Calculations on PbSi<sub>2</sub>CGe<sub>2</sub> [Imm2, no. 44] with DFT (r2SCAN) yield a density of 5.861 g/cm³, an average distance from each atom to its closest neighbor of 2.131 angstrom, a length of lattice vector a of 3.867 angstrom, a lattice parameter b of 11.33 angstrom, a cell length c of 5.441 angstrom and a mean distance between the lead site and the 2 closest atoms of 2.387 angstrom. Calculations on Ba<sub>2</sub>Ti<sub>2</sub>Co<sub>2</sub>As<sub>4</sub>O [I4/mmm, no. 139] (+2.4% biaxial strain in the (001) plane) with DFT (PBE) yield a cell volume per atom of 20.5 Å3/atom. With DFT (PBE), we obtain for an atomically thin sheet of Bi<sub>4</sub>SeTe<sub>5</sub> (-1% uniaxial strain along a shortest lattice vector) (remark: doubtful) a harmonic mean of the directional hole effective masses of 0.495 m₀. Calculations on PbAlGeH [P3m1, no. 156] with DFT (r2SCAN) yield an electronic DOS in a window of about ±0.2 eV centered on the Fermi energy of 0.090 states/eV per atom. Calculations on AuCu<sub>3</sub>Sn<sub>4</sub> [C2/m, no. 12] with DFT (PBEsol) yield an enthalpy of formation of -0.03 eV atom⁻¹. With MACE-MPA-0 (machine-learned potential), we obtain for IrMoO<sub>5</sub> [Amm2, no. 38] (+3.6% biaxial strain in the (001) plane, other dimensions held) an energy relative to the unstrained structure of 42.86 meV per atom and an average in-plane stress (tensile positive) of 12.77 GPa. With DFT (LDA), we obtain for In<sub>3</sub>Ga<sub>2</sub>As<sub>5</sub> [Cm, no. 8] (-1% biaxial strain in the (100) plane) a theoretical bandgap energy of 0.00 eV. Calculations on W2MoO9 [Cmmm] with PET-MAD-S 1.6 (machine-learned potential) (remark: without LO-TO splitting) yield a highest Γ-point phonon frequency of 925 1/cm. With PW91, we obtain for TiNiSi<sub>4</sub> [F222, no. 22] (at 5 GPa) an electronic DOS in a window of about ±0.2 eV centered on the Fermi energy of 0.553 states/eV per atom. Calculations on CdHgZnS3 [P3m1] with DFT (PBEsol) yield a length of lattice vector a of 4.009 angstrom, a cell length c of 9.950 angstrom, a density of 5.689 g/cm³ and an average distance from each atom to its closest neighbor of 2.426 angstrom. Measurements on unstrained TiO2 (P42/mnm) find a volume of 10.41 Å³/atom (diffraction). Calculations on titanium dioxide [Fd-3m, no. 227] (+3% biaxial strain in the (001) plane) with PET-OMAD-S+D3(BJ) (machine-learned potential) yield a cell volume per atom of 24.1 Å3/atom. With DFT (PBE), we obtain for HfTi<sub>3</sub>Si<sub>4</sub> [Pm, no. 6] (-0.5% biaxial strain in the (001) plane) an electronic DOS in a window of about ±0.2 eV centered on the Fermi energy of 0.282 states/eV per atom.